DFT results

With PET-OMat-S (machine-learned potential), we obtain for ZrWC2 [P-6m2] (+2% biaxial strain in the (0001) plane) an energy relative to the unstrained cell of 16.76 meV/atom and a mean in-plane stress, positive in tension of 11.01 GPa. With r2SCAN meta-GGA, we obtain for BaSrZr2O6 [P4/mmm] (+1% biaxial strain in the (001) plane) an electron effective mass of 0.52 m_e. Calculations on Fe2PBi [P-6m2] with DFT (PBE) yield a lattice constant c of 6.651 Å, a density of 9.260 g/cm³ and a mean distance to the nearest neighbour of 2.419 Å. With r2SCAN meta-GGA, we obtain for a sheet of HfSSe an electron affinity of 5.0 eV. With PBE+U, we obtain for SrCaHf2O6 [P4/mmm] an electron effective mass of 0.49 m_e. As measured, Si3N4 (amorphous) has an electron mass of 0.5 m_e (film, approximate value). With BLYP, we obtain for alpha-Si3N4 [P31c] an electron effective mass of 0.73 m_e. Calculations on α-cristobalite silicon dioxide [P4_12_12] with RPBE (remark: doubtful: it includes the strain energy of another functional's geometry) yield an energy relative to the P43212 structure of -0.04 meV/atom. With DFT-LDA, we obtain for LaY5Al2O12 [Cm] (+3.38% shear strain between [001] and [010]) a calculated smallest direct gap of 4.475 eV. Calculations on ThPt2Si2 [P4/nmm] (-3% biaxial strain in the (001) plane, other dimensions held) with SCAN yield a density of states within about 0.2 eV of the Fermi level of 0.320 states/eV per atom. Calculations on TaMoN2 [P-3m1] with DFT (PBEsol) yield a density of 12.43 g/cm³, a mean distance to the nearest neighbour of 2.184 Å, a lattice constant a of 2.865 Å, a lattice constant c of 5.728 Å and a mean distance from the Ta site to its 6 nearest neighbours of 2.197 Å. Calculations on CuZn3O4 [Pm] with MACE-MPA-0 (machine-learned potential) yield a volume of 12 Å³/atom. Experiment gives Mg2Sn (Fm-3m) a Debye temperature of 340 K (from elastic constants, from measured elastic constants). With r2SCAN meta-GGA, we obtain for antifluorite magnesium stannide [Fm-3m] a Poisson's ratio (Hill average) of 0.188, a longitudinal speed of sound in a polycrystal of 5.152 km/s, a transverse speed of sound in a polycrystal of 3.193 km/s and an elastic Debye temperature of 355.1 K. With DFT (PBEsol), we obtain for NbMoO5 [Amm2] (on the lattice of VMoO5) (remark: doubtful) a density of states within about 0.2 eV of the Fermi level of 0.298 states/eV per atom. With r2SCAN meta-GGA, we obtain for InZnSiN3 [Cc] (-1.2% biaxial strain in the (001) plane) an electron effective mass of 0.25 m_e. With PET-OMat-S (machine-learned potential), we obtain for PbSiC2 [P3m1] a volume of 14 Å³/atom. With WC, we obtain for a sheet of W2Se3Te (+1.6% biaxial strain in its plane) a calculated smallest direct gap of 1.248 eV. With DFT (PBEsol), we obtain for HfVO4 [P2_1] (spins ferromagnetic) a magnetic moment of 0.2 μB/atom. Calculations on GaSnAs2 [R-3m] (at 7.5 GPa) with r2SCAN+D3(BJ)-ATM yield a density of states within about 0.2 eV of the Fermi level of 0.298 states/eV per atom. Calculations on Ba2YNbO6 [Fm-3m] with PET-OMat-S (machine-learned potential) yield a longitudinal speed of sound in a polycrystal of 6.325 km/s, a transverse speed of sound in a polycrystal of 3.612 km/s and an elastic Debye temperature of 478.2 K. Calculations on LiNbS2 [P-3m1] with SevenNet-0 (machine-learned potential) yield a bulk modulus of 65 GPa. With DFT (PBE), we obtain for InAuO [P4/mmm] a lowest optical phonon at the zone centre (negative if imaginary) of -42.33 cm⁻¹. With MACE-MPA-0 (machine-learned potential), we obtain for Mg2Cd [Cmcm] (+1.6% uniaxial strain along [010]) a volume of 22 Å³/atom. As measured, Ru (P63/mmc) has a Young's modulus of 422 GPa (annealed). As measured, Ru (hexagonal, P63/mmc) has a shear modulus of 170 GPa (293 K). With r2SCAN meta-GGA, we obtain for face-centered cubic ruthenium metal a density of states within about 0.2 eV of the Fermi level of 1.032 states/eV per atom, a mean Fermi velocity of 7.161 10⁵ m/s, a shear modulus (Hill average) of 193.0 GPa, a Young's modulus (Hill average) of 485.6 GPa, an elastic constant C11 of 502.6 GPa and an elastic constant C12 of 250.1 GPa. With DFT (PBE), we obtain for RbO3Cl [R3m] (remark: without LO-TO splitting) a highest zone-center phonon of 877 cm-1.